First-principles data

PBE gives ordered CsGeCl1.5I1.5 (space group P-4m2) a mean electron mass of 0.12 electron masses.

PBE predicts that wurtzite ZnS (space group P63mc) (started as wurtzite) has an energy relative to the P63mc (form 1) structure of 1.42 meV/atom.

HSE06 gives PbCdSSe (space group Pmm2) (keeping the PbZnSSe lattice) a calculated smallest direct gap of 1.932 eV.

HSE06 gives an isolated sheet of zinc chloride (ZnCl2) an ionization potential of 8.76 eV.

r2SCAN predicts that CSi3 (space group R-3m) has a density of 2.607 g/cm³, a mean distance to the nearest neighbour of 2.088 Å, a lattice constant a of 4.735 Å, a lattice constant c of 9.473 Å and a mean distance from the C site to its 6 nearest neighbours of 2.088 Å.

PBE predicts that NbW3CN3 (space group P3m1) has a density of states within about 0.2 eV of the Fermi level of 0.399 states/eV per atom.

PET-OMAD-S (machine-learned potential) gives tin nitride (Sn3N4) (space group I-43d) a volume of 14.7 Å³ per atom.

PBEsol gives V3AlC2 (space group P6_3/mmc) a density of states within about 0.4 eV of the Fermi level of 0.499 states/eV per atom.

rev-vdW-DF2 predicts that α-SnSe (space group Pnma) (-1.6% biaxial strain in the (100) plane) has a volume of 26.7 Å³ per atom. When unstrained SnSe (Fm-3m) is measured, the volume is 27.27 Å³/atom (diffraction).

revPBE predicts that MoGeSi (space group Cmmm) (-2.4% [001] uniaxial strain) has a calculated band gap of 0.00 eV.

PBE gives GdScSb4 (space group Amm2) a net moment of 1.15 μB per atom.

PBE+U gives Bi2V2O7 (space group Fd-3m) a largest spin moment on one atom of 1.060 μB.

PBE+D3(BJ) predicts that vacancy-ordered double perovskite Cs2PbCl6 (space group Fm-3m) has a mean electron mass of 0.62 electron masses.

PET-OMat-S (machine-learned potential) gives strontium stannate (SrSnO3) (space group Imma) ((001) in-plane biaxial strain of -4.5%) a volume of 13.0 Å³ per atom. As measured, unstrained SrSnO3 (Pnma) has a volume of 13.07 Å³/atom (diffraction).

PET-OMAD-S (machine-learned potential) predicts that In3Ga5Sb8 (space group Pm) (remark: without LO-TO splitting) has a top optical phonon of 209 cm⁻¹.

PBE gives K2ClBr (space group R-3m) (+1.5% biaxial strain in the (0001) plane) a lowest optical phonon at the zone centre (negative if imaginary) of 77.10 cm⁻¹.

PBE predicts that rhombohedral lanthanum ferrite ((0001) in-plane biaxial strain of -1.5%) has a lattice constant a of 5.538 Å, a lattice constant c of 13.64 Å, a density of 6.676 g/cm³, a mean distance to the nearest neighbour of 2.076 Å, a shortest distance from La to its first shell of neighbours of 2.378 Å and a longest distance from La to its first shell of neighbours of 2.378 Å. In the lab, unstrained LaFeO3 (orthorhombic, Pnma) shows a density of 6.63 g/cm³.

LDA (VWN) predicts that HfSSe (space group P3m1) (-4.5% [0001] uniaxial strain) has a calculated band gap of 0.25 eV.

optB88-vdW predicts that HfCoGa5 (space group P4/mmm) (+1% biaxial strain in the (001) plane, other dimensions held) has a density of states within about 0.2 eV of the Fermi level of 0.399 states/eV per atom, an energy relative to the unstrained cell of 2.381 meV/atom and a mean in-plane stress, positive in tension of 2.156 GPa.

PBEsol predicts that YCuNi4 (space group Cmmm) has an energy of formation of -0.30 eV per atom.

HSE03 predicts that a sheet of ZrPtS3Se has a calculated band gap of 1.47 eV.

r2SCAN gives Pb2TiSnO6 (space group P4mm) a volume of 13.1 Å³ per atom.

HSEsol predicts that Y2InN3 (space group P-3m1) has a calculated band gap of 2.26 eV.

PBE0@PBE predicts that MgZnW2O8 (space group P2) (-1% biaxial strain in the (001) plane) has a calculated band gap of 5.58 eV.

PBE+U predicts that Sr2Mn6O13 (space group C2/m) has a volume of 12.2 Å³ per atom.

GLLB-SC gives ordered Ga0.5Al0.5N (space group P3m1) ((0001) in-plane biaxial strain of -2%) a calculated band gap of 4.68 eV.

PBE predicts that Pt2Ni2SiGe3 (space group Pm) (+3% biaxial strain in the (001) plane) has a density of states within about 0.2 eV of the Fermi level of 0.332 states/eV per atom, an energy relative to the unstrained cell of 15.99 meV/atom and a mean in-plane stress, positive in tension of 5.496 GPa.

PBE+U predicts that RbGe3VO9 (space group P-6c2) has a volume of 15.4 Å³ per atom.

PBE gives Co4HfNbSi4 (space group Cmmm) a lattice constant a of 5.210 Å, a lattice constant b of 9.707 Å, a lattice constant c of 5.212 Å, a density of 7.805 g/cm³, a mean distance to the nearest neighbour of 2.357 Å and a shortest distance from Hf to its first shell of neighbours of 2.851 Å.

HSE03 gives an isolated sheet of ordered In0.5Ga0.5Se (uniaxial Δa/a0 = +1.6%, with a the shortest lattice vector) a calculated band gap of 1.93 eV.

PBE0 predicts that CsAgF2 (space group R-3m) has a calculated smallest direct gap of 4.694 eV.

PBEsol gives Pb3S2Se (space group P-3m1) an energy of formation of -0.55 eV per atom.